DFT results

When trigonal GaB3As2Sb2 (space group P3m1, trigonal) is calculated with SevenNet-l3i5 (machine-learned potential), the average volume per atom is 17.9 Å³/atom.
When rhombohedral CdZnGeSiO6 (space group R3, rhombohedral) (+3% uniaxial strain along [0001]) is calculated with DFT (PBEsol), the average volume per atom is 10.5 Å³/atom.
We ran DFT-LDA on ZnSnO2 (space group P4mm) (at 6 GPa) and found that its average volume per atom is 13.6 Å³/atom.
We ran DFT (PBE) on tetragonal Ge3STe2 (space group I4/mmm, tetragonal) and found that its formation energy per atom is -0.07 eV/atom.
As measured, GaSe (P-6m2) has a smallest direct gap of 2.02 eV (2H epsilon layered hexagonal, 300 K, optical absorption). When GaSe (space group P-6m2) is calculated with GW (G0W0@PBE), the calculated E_g (direct) is 1.665 eV.
We ran r2SCAN meta-GGA on Nb3TaO8 (space group C222) (+2% biaxial strain in the (100) plane) and found that its lattice parameter a is 5.611 Å, its unit-cell edge length b is 9.009 Å, its unit-cell parameter c is 5.824 Å, its crystal density is 6.629 g/cm^3, its average nearest-neighbor distance is 1.990 Å and its shortest Nb–neighbor distance in the first coordination shell is 1.953 Å.
When tetragonal Co4Mn4CN (space group P4/mmm, tetragonal) is calculated with DFT (PBEsol), the magnetization M is 1.38 Bohr magnetons per atom.
When orthorhombic Cd4Zn2SeTe5 (space group Pmm2, orthorhombic) (+0.8% biaxial strain in the (010) plane) is calculated with DFT-LDA, the hole conductivity effective mass (directional harmonic mean) is 0.119 m0.
We ran DFT-LDA on orthorhombic NbWO4 (space group Cmmm, orthorhombic) (-1% uniaxial strain along [010]) and found that its density of states within about 0.2 eV of the Fermi energy is 0.464 states/eV per atom, its E_strained − E_unstrained is 1.995 meV/atom and its tension-positive uniaxial stress is -5.789 GPa.
When KNbS3 (space group R3m) is calculated with r2SCAN meta-GGA, the average volume per atom is 23.9 Å³/atom.
We ran revTPSS on LiNbSe3 (space group R-3c) (remark: doubtful) and found that its density of states within about 0.2 eV of the Fermi energy is 0.162 states/eV per atom.
When rhombohedral NbTaAg2O6 (space group R3, rhombohedral) is calculated with DFT (PBE) (remark: without LO-TO splitting), the top zone-centre optical mode is 865 cm^-1.
We ran DFT (PBEsol) on orthorhombic ordered InCl0.5Br0.5 (space group Amm2, orthorhombic) and found that its average volume per atom is 28.9 Å³/atom.
We ran DFT (PBEsol) on GeC (space group P63/mmc) and found that its density of states within about 0.2 eV of the Fermi energy is 0.264 states/eV per atom, its average band velocity magnitude at E_F is 6.728 10⁵ m/s and its ΔE relative to Cm is 533.8 meV/atom.
We ran PBE0 on orthorhombic NbRbO3 (space group Amm2, orthorhombic) (on the lattice of KNbO3) and found that its calculated band-gap energy is 3.99 eV.
When trigonal GeSi2 (space group P3m1, trigonal) is calculated with DFT (PBEsol), the formation energy per atom is 0.03 eV/atom.
We ran DFT (PBE) on orthorhombic W2TeO9 (space group Imma, orthorhombic) (Imma order with 44% unlike pairs) and found that its calculated band-gap energy is 1.45 eV.
As measured, unstrained PtRb2C2 (P-3m1) has a highest zone-centre phonon of 1833 cm⁻¹ (powder, Raman). We ran r2SCAN meta-GGA on trigonal PtRb2C2 (space group P-3m1, trigonal) (on the lattice of Cs2PtC2) (remark: without LO-TO splitting) and found that its top zone-centre optical mode is 1792 cm^-1.
We ran DFT (PBE) on cubic Rh2CaO4 (space group Fd-3m, cubic) (+3% uniaxial strain along [111]) and found that its lattice parameter a is 9.009 Å, its crystal density is 5.636 g/cm^3, its average nearest-neighbor distance is 2.112 Å, its shortest Rh–neighbor distance in the first coordination shell is 2.086 Å, its d_max from Rh to its first coordination shell is 2.103 Å and its mean ε_trans is -0.996 %.
We ran WC on PbMgSeTe (space group P3m1) (at 1.5 GPa) and found that its calculated E_g (direct) is 1.158 eV.
In experiments on unstrained AlTi4N3 (P63/mmc), a = 2.991, c = 23.396 Å (diffraction). In experiments on unstrained AlTi4N3 (hexagonal, P63/mmc), the density is 4.76 g/cm³ (calculated from lattice parameters). When AlTi4N3 MAX phase (-2.4% uniaxial strain along [11-20]) is calculated with DFT (PBE), the unit-cell parameter c is 23.61 Å, the crystal density is 4.808 g/cm^3, the average nearest-neighbor distance is 2.173 Å, the shortest Al–neighbor distance in the first coordination shell is 2.833 Å, the d_max from Al to its first coordination shell is 2.989 Å and the mean ε_trans is 0.562 %.
We ran r2SCAN meta-GGA on tetragonal Ru2YP2 (space group I4/mmm, tetragonal) (+1% uniaxial strain along [001]) and found that its mean ε_trans is -0.190 %.
We ran DFT (PBEsol) on an isolated sheet of TiHf2S6 and found that its valence band maximum below the vacuum level is 6.10 eV.
We ran HSEsol on trigonal ordered Sc0.5In0.5N (space group P3m1, trigonal) and found that its calculated E_g (direct) is 2.446 eV.
When CuPt-ordered In0.5Ga0.5P is calculated with GFN1-xTB (tight binding), the average volume per atom is 24.1 Å³/atom.
We ran DFT (PBEsol) on trigonal In3Sc2YN6 (space group P3m1, trigonal) (+2% biaxial strain in the (0001) plane, other dimensions held) and found that its average nearest-neighbor distance is 2.335 Å, its shortest Sc–neighbor distance in the first coordination shell is 2.288 Å and its d_max from Sc to its first coordination shell is 2.323 Å.
When trigonal Zn2CdMgO4 (space group P3m1, trigonal) is calculated with PBE+D3(BJ), the CBM effective mass is 0.17 m0.
When Ba2FeNbO6 (space group P4/mmm) is calculated with HSE03 (remark: not the ground state), the calculated band-gap energy is 0.00 eV.
When hexagonal LiYSi (space group P-62m, hexagonal) (on the lattice of YAgSi) is calculated with DFT (PBEsol) (remark: doubtful), the density of states within about 0.2 eV of the Fermi energy is 0.109 states/eV per atom.
When tetragonal TiHfPb2O6 (space group P4/mmm, tetragonal) is calculated with DFT (PBE) (remark: without LO-TO splitting), the top zone-centre optical mode is 725 cm^-1.
When monoclinic ordered Sn0.5Ge0.5 (space group C2/m, monoclinic) is calculated with DFT (PBEsol), the lattice parameter a is 6.178 Å, the unit-cell edge length b is 5.544 Å, the unit-cell parameter c is 5.968 Å, the crystal density is 7.041 g/cm^3, the average nearest-neighbor distance is 2.735 Å and the interaxial angle β in the conventional cell is 118.0 degrees.
We ran HSE06@PBE on BaAu2Se4 (space group I41/a) and found that its calculated band-gap energy is 0.99 eV.